Calculated properties

## zinc blende BBi
r2SCAN+rVV10 results
G: 67 GPa
elastic modulus: 158 GPa

## tetragonal NaSrS (P4/nmm, tetragonal)
r²SCAN results
G: 16 GPa
elastic modulus: 40 GPa

## orthorhombic LaBiO₂Te (Cmcm, orthorhombic)
r²SCAN results
G: 37 GPa
elastic modulus: 95 GPa

## hexagonal ZrBeAl (P6̄m2, hexagonal)
r2SCAN+rVV10 results
G: 100 GPa
elastic modulus: 234 GPa

## tetragonal Ba₂HfTiO₆ (P4/mmm, tetragonal)
r²SCAN results
G: 113 GPa
elastic modulus: 279 GPa

## monoclinic Cu₂CoO₂(BO₃) (P2₁/c, monoclinic)
r2SCAN+U results
G: 65 GPa
elastic modulus: 172 GPa

## monoclinic TaNbSi₄P₈ (Pm, monoclinic)
r2SCAN+D4 results
G: 37 GPa
elastic modulus: 89 GPa

## LaAsO4 (I41/amd)
r²SCAN results
G: 37 GPa
elastic modulus: 100 GPa

## tetragonal VRu₂Rh₈Ir (P4/mmm, tetragonal)
r²SCAN results
G: 174 GPa
elastic modulus: 437 GPa

## Ag2Sn2Ge3P6 (I-42m)
r²SCAN results
G: 32 GPa
elastic modulus: 81 GPa

## cubic ScNi (Pm3̄m, cubic)
r²SCAN results
G: 50 GPa
elastic modulus: 130 GPa

## NiMn2Se4 (Fd-3m)
r²SCAN results
G: 27 GPa
elastic modulus: 72 GPa

## 2H-MoS₂
r2SCAN+rVV10 results
G: 33 GPa
elastic modulus: 83 GPa
experiment: Young's modulus 200 GPa (bulk, approximate)

## ZnSc3N2 (P63/mmc)
r²SCAN results
G: 63 GPa
elastic modulus: 162 GPa

## tetragonal Mg₃Sb₂ (I4̄2d, tetragonal)
r2SCAN+rVV10 results
G: 22 GPa
elastic modulus: 57 GPa
experiment: Mg3Sb2 (P-3m1): shear modulus 15.7 GPa (resonant ultrasound spectroscopy), Young's modulus 41 GPa (approximate value)

## orthorhombic AcZn₂ (Imma, orthorhombic)
r²SCAN results
G: 15 GPa
elastic modulus: 40 GPa